First-principles data

Ga4SnTeSe3 (space group Pnma) | r²SCAN+rVV10 | decomposition energy ΔEd (compound minus competing phases): 28 meV per atom
lanthanum oxybromide (LaOBr) (space group P4/nmm) | DFT-HSE06 | calculated minimum direct energy gap: 5.29 eV [experiment: band gap = 5.35 eV (powder, diffuse reflectance)]
sodium lanthanum oxide (NaLaO₂) (space group I4₁/amd), temperature: 300 | Boltzmann equation in PET-MAD, on a structure that the potential relaxed and DFT didn't | direction-averaged lattice thermal conductivity at 300 K from the phonon BTE with a machine-learning interatomic potential: 4.71 W m-1 K-1 | lattice thermal conductivity (LTC) along the highest-LTC direction, MLFF-based BTE, 300 K: 5.09 W m-1 K-1 | lowest principal lattice thermal conductivity (LTC) at 300 K from a phonon BTE calculation with a machine learning potential (MLP): 3.96 W m-1 K-1 | ratio of κL along the most conductive direction to that along the least conductive at 300 K (Boltzmann transport, ML interatomic potential): 1.28 | average isotopically pure lattice thermal conductivity at 300 K (BTE, machine-learning potential): 4.72 W m-1 K-1 | average fractional linewidth Γ/ω at T = 300 K from the phonon BTE with an ML potential: 3.8 %
cesium hafnium chloride (Cs₂HfCl₆) (space group P6₃mc) | Boltzmann equation in r²SCAN | average frequency-normalised phonon linewidth at 300 K (Boltzmann transport, r2SCAN): 8.2 %
YZn₃ (space group Pnma) | DFT-r2SCAN | ΔEf: -0.41 eV atom⁻¹ [experiment: formation enthalpy = -0.4099 eV/atom (powder, 298 K, zinc vapour pressure by dew point)]
WMo2Se4S2 (space group P3m1) | r²SCAN+D4 (remark: or more) | largest principal value of the conduction-band effective mass tensor: 50 m₀ | hole effective mass in the heaviest direction: 50 m₀
CdTaVO₆ (space group Cm) | r²SCAN, of the electrons alone, at long wavelengths | refractive index anisotropy (Δn): 0.230 | real part of the refractive index: 2.208
Th₂PON (space group P3m1) | DFT-HSE06 | volume per atom: 19.1 Å3/atom
Ca₃PdO₄ (space group C2/m) | r²SCAN+rVV10 | volumetric mass density: 4.58 g cm⁻³ | decomposition energy ΔEd (compound minus competing phases): 94 meV per atom | cohesive energy of the solid: 5.37 eV atom⁻¹
Cs₃Pb₂I₂Br₅ (space group I4/mmm) | r²SCAN+rVV10 | calculated hydrostatic band-gap deformation potential (∂Eg/∂ ln V): 1.20 eV | pressure coefficient of the energy gap (dE_g/dp): -72.2 meV per GPa | calculated volume deformation potential of the minimum direct band gap: 1.20 eV
NiPtBe2 (space group Fm-3m) | phonons alone in r²SCAN, at 300 K | electron MFP at 300 K from r²SCAN: 22.3 nm
KVO2F2 (space group P21), no spin | r²SCAN+rVV10 | volumetric mass density: 3.02 g cm⁻³ | cohesive energy of the solid: 5.10 eV atom⁻¹